TiMoSiGe (#187) (4/4 superlattice) was studied in PBE, where its average DOS within approximately ±0.4 eV of the Fermi level equals 0.620 states/eV per atom. Within LDA, a free-standing 2D crystal of Bi2Se3 (dibismuth triselenide) is found to have a ΔH_f of -0.27 eV atom⁻¹. Within PBEsol, CdZnSeS (#25) (1/1 superlattice) is found to have a computed band gap E_g of 1.05 eV. In experiments on Cd0.5Zn0.5S0.5Se0.5 (wurtzite, P63mc), the band gap is 2.45 eV (film, 300 K, optical transmission). A free-standing 2D crystal of PbI2 (plumbous iodide) (parallel-stacked bilayer, I on top of I) was studied in PET-OMAD-S+D3(BJ) (machine-learned potential), where its interlayer binding energy of the bilayer equals 0.219 J/m2. MgZnSi2O6 (Cm) (1 + 1 superlattice) was studied in rigid-ion Morse (force field) (remark: doubtful: it relaxed to a cell whose proportions differ from the given one's by over 8%), where its highest Γ-point phonon frequency of the simulation cell equals 967.9 cm-1. CsSnClIBr (#123) (1/1 superlattice) was studied in r2SCAN, where its density ρ equals 3.996 g/cc, its mean NN distance equals 3.120 Å, its length of lattice vector a equals 6.096 Å, its c-axis length equals 11.04 Å, its mean interatomic distance between iodine and its 2 nearest neighbouring atoms equals 3.048 Å and its mean interatomic distance between bromine and its 2 nearest neighbouring atoms equals 3.048 Å. Cd3ZnS2Se2 (Pm) was studied in r2SCAN (remark: doubtful: it includes the strain energy of another functional's geometry), where its ΔH_f equals -0.80 eV atom⁻¹. Within LDA, SrMg2Bi2 (P-3m1) (remark: doubtful: it includes the strain energy of another functional's geometry) is found to have a ΔH_f of -0.65 eV atom⁻¹. ordered Hf0.5Zr0.5 (#187) (1/1 superlattice) was studied in PBEsol, where its computed band gap E_g equals 0.00 eV. Within MACE-MPA-0 (machine-learned potential), the barium calcium niobium oxide BaCaNb2O6 (#38) is found to have a ΔH_f of -2.87 eV atom⁻¹. Within PET-OMAD-S (machine-learned potential), chalcopyrite AgAlSe2 (I-42d) is found to have a V/N of 24.1 Å³ per atom. In the lab, it shows a volume of 23.83 Å³/atom (diffraction). Within r2SCAN, the magnesium cadmium zinc selenide Mg2CdZnSe4 (#12) is found to have a V/N of 20.7 Å³ per atom. ordered TiSi0.75Ge0.25 (#47) was studied in PBEsol, where its ΔH_f equals -0.59 eV atom⁻¹. Within SCAN, In3GaTe2S2 (#156) is found to have an electron band mass of 0.14 m₀. Within PBE, InAlO3 (R3c) is found to have a computed band gap E_g of 2.28 eV. HfTiSiGe (Pmmm) (1 + 1 superlattice) was studied in r2SCAN+rVV10, where its V/N equals 16.7 Å³ per atom. A free-standing 2D crystal of lead mercury telluride PbHgTe2 (parallel-stacked bilayer, Te on top of Te) was studied in LDA (remark: doubtful), where its conduction band minimum below the vacuum level equals 4.99 eV. Within PBE, the zirconium niobium carbide ZrNbC2 (#123) is found to have a ΔH_f of -0.76 eV atom⁻¹. Within HSE06, a free-standing 2D crystal of WTe2 (tungsten(IV) telluride) (bilayer, 180° twist, Te on top of W) is found to have a computed band gap E_g of 1.46 eV. CoNiCu2 (P3m1) was studied in r2SCAN, where its average DOS within approximately ±0.4 eV of the Fermi level equals 0.704 states/eV per atom, its spin polarisation in the vicinity of the Fermi level equals -56.93 % and its largest atomic spin magnetic moment equals 1.944 Bohr magnetons. Al2GaP2As (Imm2) was studied in MS2, where its V/N equals 21.3 Å³ per atom. zinc blende aluminium nitride was studied in PBE, where its length of lattice vector a equals 4.401 Å, its density ρ equals 3.194 g/cc, its mean NN distance equals 1.906 Å and its mean interatomic distance between aluminum and its 4 nearest neighbouring atoms equals 1.906 Å. As measured, it has a = 4.35 Å (zincblende). As measured, AlN (phase not stated) has a density of 3.26 g/cm³ (298 K, hexagonal). ordered GeS0.25Se0.75 (#6) was studied in LDA, where its electron band mass equals 0.23 m₀. the Fe-Co-Au compound Fe2CoAu (#47) was studied in PBEsol, where its average DOS within approximately ±0.4 eV of the Fermi level equals 0.852 states/eV per atom, its spin polarisation in the vicinity of the Fermi level equals -54.22 % and its largest atomic spin magnetic moment equals 2.675 Bohr magnetons.